Calculated properties

monoclinic AlBi2FeO6 (space group #12) was studied in GGA-PBEsol, where its Al-site bond length averaged over the 6 nearest neighbours equals 1.896 Å. trigonal MoNbRu (space group #156) was studied in r²SCAN, where its D(E) averaged from about 0.2 eV below to about 0.2 eV above EF equals 1.165 states/eV per atom and its avg. Fermi velocity vF equals 3.932 10⁵ m/s. cubic MnPd2Sb (space group #221) was studied in GGA-PBEsol (remark: doubtful: it includes the strain energy of another functional's geometry), where its relative energy E_rel (reference: Fm-3m ordering) equals 55.96 meV atom⁻¹. monoclinic Ag2BiIn2 (space group #8) was studied in PET-OMAD-S (machine-learned potential) (remark: doubtful: it relaxed to a cell whose proportions differ from the given one's by over 8%; without LO-TO splitting), where its highest Γ-point phonon frequency equals 127 1/cm. hexagonal ReTe4Ti (space group #187) (at 1.5 GPa) was studied in rev-vdW-DF2, where its mean atomic volume equals 25.4 Å3/atom. When unstrained Se (P3121) is measured, the band gap is 1.8 eV (0 K). Within HSE, trigonal Se (space group #152) ((0001) in-plane biaxial strain of -1%) is found to have a calculated VBM–CBM gap of 0.99 eV. Within MACE-MPA-0 (machine-learned potential), InGa3P4 (space group Cm) is found to have a Hill-averaged shear modulus GH of 38.61 GPa, an isotropic Young's modulus in the Voigt–Reuss–Hill (VRH) scheme of 99.23 GPa, a VRH Poisson's ratio of 0.285, a Vickers hardness (empirical model) of 5.830 GPa, a speed of sound (longitudinal, polycrystalline) of 5.560 km/s and a transverse sound velocity vt of the polycrystalline aggregate of 3.049 km/s. tetragonal CeO4V (space group #141) ((100) in-plane biaxial strain of +1.6%) was studied in r²SCAN, where its net spin moment equals 0.17 μ_B/atom. monoclinic C4NbWZr2 (space group #12) (+2.4% [100] uniaxial strain, lateral dimensions fixed) was studied in GGA-PBE, where its calculated VBM–CBM gap equals 0.00 eV. monoclinic As4CdMg4Zn (space group #6) was studied in GGA-PBEsol, where its mean atomic volume equals 20.6 Å3/atom. orthorhombic Ge3Si7W5 (space group #42) ((001) in-plane biaxial strain of +0.75%) was studied in GGA-PBE, where its unit-cell parameter a equals 4.653 Å, its lattice parameter b equals 23.26 Å, its cell parameter along the c axis equals 7.968 Å, its calculated density equals 10.27 g cm⁻³, its mean nearest-neighbour (NN) spacing equals 2.621 Å and its minimum distance from Ge to its nearest neighbors equals 2.607 Å. Within GGA-PBE, NaLiLa2Se4 (space group P4/mmm) is found to have a calculated VBM–CBM gap of 0.56 eV. Within GGA-PBEsol, monoclinic CrMo3N4 (space group #12) (+1.5% [0001] uniaxial strain, lateral dimensions fixed) is found to have a net spin moment of 0.00 μ_B/atom. Within LAK, orthorhombic GeO6Si2 (space group #21) is found to have a calculated VBM–CBM gap of 5.08 eV. hexagonal CdGeIn2O6 (space group #187) (in the ZnIn2GeO6 lattice) was studied in r²SCAN, where its D(E) averaged from about 0.2 eV below to about 0.2 eV above EF equals 0.085 states/eV per atom. Ti4CN3 (space group C2/m) (+2% biaxial strain in the (010) plane, other dimensions held) was studied in GFN1-xTB (tight binding), where its strain energy per atom equals 13.23 meV atom⁻¹ and its average in-plane stress (tensile positive) equals 10.30 GPa. trigonal SSe3W2 (space group #156) (ε_[1-100] = -0.75%, uniaxial) was studied in r²SCAN+D3(BJ), where its average strain perpendicular to the loading direction equals 0.140 %. NbVO5 (space group Cm) (+2.25% shear strain between [010] and [100]) was studied in GGA-PBEsol, where its calculated direct gap Eg,dir equals 1.941 eV. hexagonal AuHgNi6 (space group #187) was studied in GGA-PBEsol, where its mean atomic volume equals 12.3 Å3/atom. A 2D form of CoTe2 was studied in GGA-PBEsol, where its wavenumber of the lowest-lying optical phonon at the Brillouin zone centre (negative if imaginary) equals 112.7 1/cm. When unstrained SeZn (zincblende, F-43m) is measured, the highest zone-centre phonon is 207 cm⁻¹ (Raman scattering). SeZn (in the ZnS lattice) was studied in CHGNet 0.3.0 (machine-learned potential) (remark: without LO-TO splitting), where its highest Γ-point phonon frequency equals 224 1/cm. Within rev-vdW-DF2, WMo3Se8 (space group Pmm2) (-2.4% biaxial strain in the (010) plane) is found to have a calculated direct gap Eg,dir of 0.965 eV. tetragonal NbO4Ti (space group #119) was studied in GGA-PBE, where its net spin moment equals 0.10 μ_B/atom. Within PBEsol+U, cubic CdEu3O4 (space group #221) is found to have a D(E) averaged from about 0.2 eV below to about 0.2 eV above EF of 0.345 states/eV per atom, a spin polarization near the Fermi level of 87.88 % and a maximum atom-resolved spin moment of 6.684 Bohr magnetons. Within SevenNet-l3i5 (machine-learned potential), Nb2S5 (space group C2/m) is found to have a compression modulus of 27 GPa. Within GGA-PBEsol, NaZn2BO3F2 (space group R-3c) (at 5 GPa) is found to have a mean atomic volume of 11.3 Å3/atom. tetragonal HfNbO6Sn2 (space group #123) was studied in MACE-MPA-0 (machine-learned potential), where its ΔHf equals -2.27 eV atom⁻¹. Within PET-OMat-S (machine-learned potential), hexagonal B4CrFe (space group #187) (ε_[1-100] = +1%, uniaxial) is found to have a mean atomic volume of 7.9 Å3/atom. A sheet of WTeSe (+1.5% biaxial strain in its plane) was studied in LDA, where its conduction band minimum below the vacuum level equals 3.82 eV. Within GGA-PBEsol, La2TiFeO6 (space group P4/mmm) is found to have a mean atomic volume of 11.4 Å3/atom. monoclinic CdGe2NiO4 (space group #8) was studied in rev-vdW-DF2, where its ΔHf equals -1.05 eV atom⁻¹. monoclinic PtS5SeSn2 (space group #8) ((100) in-plane biaxial strain of +3%) was studied in PBE+D3(BJ), where its longest S bond length in the first coordination shell equals 2.635 Å and its perpendicular strain ε⊥ along the (100) normal equals -1.074 %.